DFT (LDA) gives the (101̄0) surface of intermetallic UPtIn (P6̄2m, #189) (6.3 Å thick film) (remark: doubtful: it includes the strain energy of another functional's geometry) a surface energy of 1.76 J m-2.
DFT (r2SCAN) gives the (100) surface of intermetallic HfPd₂Cu (Pmmn, #59) (9.1 Å thick film) a DOS within ~0.2 eV of E_F of 0.488 states/eV per atom.
DFT (r2SCAN) predicts that the (11-20) surface of Cs2AgAuTe2 (P-6m2) (7.1 Å film) has an EA of 2.33 eV.
rev-vdW-DF2 predicts that the (101̄0) surface of Pd₆Ge₂As (P6̄2m, #189) (17.8 Å thick film) (remark: doubtful: it includes the strain energy of another functional's geometry) has a surface energy of 1.47 J m-2.
DFT (r2SCAN) predicts that substitutional aluminum on the copper site (site 1 of 2) in luzonite Cu₃AsS₄ (substituted fraction x = 1/12) has a ΔE_sub of -1.14 eV.
DFT-PBEsol gives the (110) surface of intermetallic AuInSn (F4̄3m, #216) (9.3 Å thick film) a surface energy of 0.60 J m-2.
hybrid DFT (HSE06) predicts that the (112̄0) surface of potassium zinc phosphide KZnP (P6̄m2, #187) (10.1 Å thick film) has a theoretical direct gap E_g,dir of 1.705 eV.
r2SCAN+D3(BJ) predicts that a neutral indium antisite on the gallium site (site 2 of 3) in indium gallium phosphide InGa₅P₆ (Pmm2, #25) (24-site supercell, all Δμ = 0 relative to the elemental phases) has a defect formation energy of 0.49 eV.
r2SCAN+D3(BJ)+SOC predicts that the (010) surface of Ga₅NPAs₃ (Cm, #8) (3.8 Å thick film) (remark: doubtful: it includes the strain energy of another functional's geometry) has a surface energy of 0.65 J m-2.
DFT-PBEsol gives substitutional arsenic on the silicon site (site 2 of 2) in magnesium silicide Mg₂Si (P6̄2m, #189) (substituted fraction x = 1/18) a DOS within ~0.4 eV of E_F of 0.238 states/eV per atom.
hybrid DFT (HSE06) gives In substituting for Au (6-fold site) in Ni3Au3Te8 (R-3m) (1 in 6) a ΔE_sub of -0.60 eV.
DFT (r2SCAN) gives substitutional niobium on the scandium site (12-fold site) in intermetallic Sc₃Zn₉Al₂ (C2/m, #12) (substituted fraction x = 1/6) a DOS within ~0.4 eV of E_F of 0.423 states/eV per atom.
DFT (r2SCAN) predicts that the (110) surface of intermetallic Y₅CuGa₄ (P4/mmm, #123) (4.9 Å thick film) has a surface energy of 1.07 J m-2.
AM05 predicts that a neutral Ag-on-Au antisite in Au2AgAl (P4/mmm) (32-atom cell) has a DOS within ~0.4 eV of E_F of 0.290 states/eV per atom.
HSE06@PBE predicts that a sheet of ε-InSe (P-6m2) (2 layers) has a theoretical bandgap energy of 1.71 eV. As measured, InSe (P-6m2) has an optical gap of 1.9 eV (film, 2 layers, 300 K, photoluminescence).
DFT (r2SCAN) predicts that the (001) surface of intermetallic Mg₃Rh₂Zn₄ (C2/m, #12) (7.7 Å thick film) has a work function φ of 3.17 eV.
PET-OMAD-S (machine-learned potential) gives BaPtGaSnGe (Aem2) a formation energy from the elements of -0.68 eV per atom.
PET-OMat-S (machine-learned potential) gives substitutional bismuth on the tin site in tin antimonide SnSb₁₁ (P3m1, #156) (substituted fraction x = 1/4) a ΔE_sub of -0.09 eV.
DFT-PBEsol predicts that intermetallic Mg₂Pt (I4/mcm, #140) has a DOS within ~0.4 eV of E_F of 0.315 states/eV per atom.
PBEsol+D3(BJ) predicts that a 2D form of Sb₂AsSe₂ (C2/m, #12) (thickness of 2 layers) has an EA of 3.74 eV.
LDA+U+SOC gives the (112̄0) surface of cesium yttrium manganese bromide CsYMnBr₆ (P312, #149) (3.5 Å thick film) an EA of 3.19 eV.
hybrid DFT (HSE06) predicts that the yttrium scandium gallium nitride YSc₃GaN₅ (Imm2, #44) has an average volume per atom of 11.7 A^3/atom.
AM05 predicts that substitutional lead on the thallium site in intermetallic Li₂Tl (Cmcm, #63) (substituted fraction x = 1/12) (remark: doubtful: it includes the strain energy of another functional's geometry) has a ΔE_sub of -0.25 eV.
DFT-PBEsol predicts that substitutional fluorine on the sulfur site in WMoSSe₃ (R3m, #160) (substituted fraction x = 1/4) (remark: doubtful) has a total magnetization of the cell of 0.187 μB and a largest on-site spin moment of 0.065 μB.
HSEsol gives the (100) surface of ordered Mg₀.₅Zn₀.₅Se (Pmn2₁, #31) (6.1 Å thick film) (remark: doubtful: it includes the strain energy of another functional's geometry) a surface energy of 0.50 J m-2.
hybrid DFT (HSE06) gives the (112̄0) surface of strontium gold phosphide SrAuP (P6̄m2, #187) (4.3 Å thick film) a theoretical bandgap energy of 1.13 eV.
DFT-PBEsol predicts that the (112̄0) surface of Sr₃SSe₂ (P3̄m1, #164) (10.8 Å thick film) has an ionization energy of 4.05 eV.
hybrid DFT (HSE06) gives the (110) surface of Ti2Mo2Ru (I4/mmm) (4.4 Å film) a DOS within ~0.2 eV of E_F of 0.664 states/eV per atom.
HISS gives the (100) surface of GdPd2Si (Pnma) (11.0 Å film) a DOS within ~0.2 eV of E_F of 0.403 states/eV per atom, a DOS spin polarization near E_F of -7.41 % and a largest on-site spin moment of 7.146 μB.
DFT (r2SCAN) predicts that Br substituting for O (next to 2 Al and 1 V) in AlVO4 (Pnc2) (1 in 16) has a total magnetization of the cell of 1 μB.
hybrid DFT (HSE06) predicts that LiCd₂GaSeS₃ (Cm, #8) has a theoretical bandgap energy of 2.90 eV.
r2SCAN+rVV10 predicts that the (010) surface of GeSe (Imm2, #44) (15.8 Å thick film) has a surface energy of 0.31 J m-2.